Task: estimate the PBE result for the manganese iron gallium germanide Mn3Fe3GaGe [P4mm].
Answer: lattice parameter along the a axis 3.625 angstrom, cell parameter along the c axis 7.375 angstrom, density 8.132 g cm⁻³, mean nearest-neighbour (NN) spacing 2.564 angstrom, shortest center-to-vertex distance in the Mn coordination polyhedron 2.564 angstrom and maximum distance from Mn to its first-shell neighbors 2.597 angstrom

Q: What does r2SCAN give for Ta2NbMoSe8 [P3m1] (remark: doubtful: it includes the strain energy of another functional's geometry)?
A: The E_f is -0.86 eV atom⁻¹.

Q: What does MACE-MPA-0 (machine-learned potential) give for ordered Sn0.5Si0.5O2 [Cmmm] (-4.5% biaxial strain in the (100) plane)?
A: The lowest q = 0 optical phonon frequency ν_opt (minus sign if imaginary) is 120.1 cm-1.

Q: What does RPBE give for the barium manganese molybdenum oxide Ba2MnMoO6 [I4/mmm] (remark: not the ground state)?
A: The maximum site-projected spin moment is 4.112 μ_B.
In the lab, Ba2MnMoO6 (Fm-3m) shows an ordered moment of 3.87 μB (for Mn, 1.5 K, neutron powder diffraction).

Q: What does r2SCAN give for the lanthanum titanium nickel oxide La2TiNiO6 [Fm-3m]?
A: The lattice parameter along the a axis is 7.806 angstrom, the density is 6.709 g cm⁻³ and the mean nearest-neighbour (NN) spacing is 2.096 angstrom.

Q: What does PBE give for Nb3V3Fe5Zn intermetallic [R3m]?
A: The lattice parameter along the a axis is 4.847 angstrom and the cell parameter along the c axis is 24.25 angstrom.

Q: What does LAK give for 3C-SiC [F-43m]?
A: The Hill shear modulus is 210.7 GPa, the VRH Young's modulus is 479.0 GPa, the C11 is 417.9 GPa, the C12 is 120.5 GPa and the C44 is 266.2 GPa.
In experiments on SiC (F-43m), the shear modulus is 192 GPa (zinc blende (3C, beta), quoted earlier experiment), the Young's modulus is 400 GPa (β, ceramic), the C11 is 390 GPa (cubic), the C12 is 132 GPa (give or take 10) and the C44 is 256 GPa (β, single crystal, 298 K).

Task: estimate the PET-OMat-S (machine-learned potential) result for stannite Cu2ZnGeSe4 [I-42m].
Answer: E_f -0.36 eV atom⁻¹